{"compound": "hexagonal As1 Ti1", "space_group": "P6_3/mmc, hexagonal", "system": "at 2.5 GPa", "method": "DFT (r2SCAN)", "a-axis length [Å]": 3.616, "c [Å]": 11.97, "calculated density [g/cm³]": 6.016, "average distance from each atom to its closest neighbor [Å]": 2.544, "minimum first-shell coordination distance d_min of Ti [Å]": 2.517, "longest Ti bond length in the first coordination shell [Å]": 2.622, "expt.": "As1 Ti1 (hexagonal TiP-type, P63/mmc) at ambient pressure: a = 3.643, c = 12.056 Å (300 K, powder XRD)"}
{"compound": "rhombohedral Be1 Hg2 Te5 Zn2", "space_group": "R3m, rhombohedral", "method": "DFT (r2SCAN)", "a-axis length [Å]": 4.380, "c [Å]": 54.29, "calculated density [g/cm³]": 6.512, "average distance from each atom to its closest neighbor [Å]": 2.644}